Computed values

hexagonal ZnHf3N2 (zinc hafnium nitride) (P6_3/mmc) by DFT-r2SCAN → formation energy per atom -1.29 eV/atom
Sb2TeSe2 (R-3m) by G0W0 with spin-orbit coupling → computed band gap E_g 0.51 eV
ZnTe (zinc telluride) by HSEsol → formation energy per atom -0.58 eV/atom [expt.: formation enthalpy = -0.609 eV/atom (298 K)]
orthorhombic BiGaTe (bismuth gallium telluride) (Pnma) by HSE06 with spin-orbit coupling where it matters, averaged at 300 K, over all directions → average effective mass of holes with the HSE06 hybrid functional 0.28 m₀
tetragonal intermetallic ScAu4 (I4/m) by DFT-r2SCAN → formation energy per atom -0.58 eV/atom [expt.: formation enthalpy = -286.5 kJ/mol (high-temperature direct synthesis calorimetry)]
tetragonal intermetallic TiRh2Cu (P4/mmm) by r²SCAN+rVV10 → site magnetic moment (max.) 0.06 μB, magnetization 0.03 T, magnitude of the spin polarization at the Fermi level 17 %
Cu2CdSnSeS3 (Cm), interstitial F by a hydrogen-like model (on r²SCAN's band mass) (remark: a hydrogen-like estimate) → acceptor ionization energy 0.06 eV, min(E_T − E_V, E_C − E_T) for the deepest defect level 0.06 eV
monoclinic K3Nb2S11 (potassium niobium sulfide) (C2/c) by r²SCAN+rVV10 → density ρ 2.63 g/cc, formation energy with respect to competing phases 3 meV per atom, cohesive energy (E_coh) 4.13 eV/atom
Nb6PtCu (Pm-3) by DFT-r2SCAN → net magnetization 0.00 Bohr magnetons per atom
AcBiO3 (P21/c) by r²SCAN+rVV10 → density ρ 9.49 g/cc, formation energy with respect to competing phases 25 meV per atom, cohesive energy (E_coh) 5.52 eV/atom
AgAu5 (C2/m) by DFT-r2SCAN → bulk modulus B_0 145 GPa
orthorhombic Sr3Mg4Ge4 (strontium magnesium germanide) (Immm), (121) face by DFT-r2SCAN → work function Φ 3.51 eV
monoclinic Ba2Hf3O8 (barium hafnium oxide) (C2/m), fluorine interstitial defect (F_i) by DFT-r2SCAN (remark: with the framework broken) → binding energy (BE) of one additional F atom 1.25 eV
(411) tetragonal intermetallic Ta5Ga3 surface (I4/mcm) by DFT-r2SCAN → work function Φ 4.29 eV
monoclinic Ba2YAg5S6 (barium yttrium silver sulfide) (C2/m) by r²SCAN+rVV10 → formation energy per atom -1.25 eV/atom
tetragonal BaAg2Sb2 (barium silver antimonide) (P4/nmm) by r²SCAN+rVV10 → density ρ 7.39 g/cc, formation energy with respect to competing phases 6 meV per atom, cohesive energy (E_coh) 3.41 eV/atom, DOS(E_F) 0.33 per eV per atom
Ba3Sn2 (P43212), start: r²SCAN by GW (G0W0 from r²SCAN) → computed band gap E_g 0.77 eV
beta-NiZn (Pm-3m) by DFT-r2SCAN → energy cost of the most favourable interchange of two atoms of different species 1.12 eV
hexagonal SrGa2As2 (strontium gallium arsenide) (P6_3/mmc) by DFT-HSE06 → computed direct band gap 0.35 eV, computed band gap with SOC 0.34 eV
rhombohedral CaBi2Te4 (calcium bismuth telluride) (R-3m) by the study of doping limits (r²SCAN+rVV10, against HSE06's band edges) → p-type pinning level E_pin − E_VBM 0.52 eV
Cd2OS (Pna21) by DD-r²SCANH with spin-orbit coupling → computed band gap E_g 2.05 eV
trigonal Sr4Ta2O9 (strontium tantalum oxide) (P-3c1) by DFT-HSE06 → formation energy per atom -3.06 eV/atom
(101) tetragonal intermetallic InBi surface (P4/nmm) by r²SCAN+rVV10 → work function Φ 4.15 eV
orthorhombic LaTeI (Pmmn) by DFT-HSE06 → formation energy per atom -1.78 eV/atom
orthorhombic ErBiO3 (erbium bismuth oxide) (Ibca) by DFT-HSE06 → formation energy per atom -2.37 eV/atom
Zr3PbC (Cmcm), (011) surface by DFT-r2SCAN → work function Φ 3.61 eV
cubic Y2Cr2O7 (yttrium chromium oxide) (Fd-3m) by DFT-r2SCAN → atomic volume 11.1 Å³/atom
LaGaO3 (Imma) by DFT-HSE06 → atomic volume 11.8 Å³/atom [expt.: LaGaO3 (Pnma): volume = 11.74 Å³/atom (diffraction)]
hexagonal Nb2Ni3Si (niobium nickel silicide) (P6_3/mmc), (20-23) face by DFT-r2SCAN → surface energy 2.66 J m⁻²
CuAu-ordered GaAlAs2 (P-4m2) by DFT-r2SCAN → formation energy per atom -0.54 eV/atom
Nb3S4 (P63/m), (10-10) surface by r²SCAN+rVV10 → surface energy 0.97 J m⁻²
tetragonal Zn2GeO4 (P4_122) by DFT-r2SCAN → computed band gap E_g 2.39 eV [expt.: Zn2GeO4 (willemite, R-3): band gap = 4.6 eV]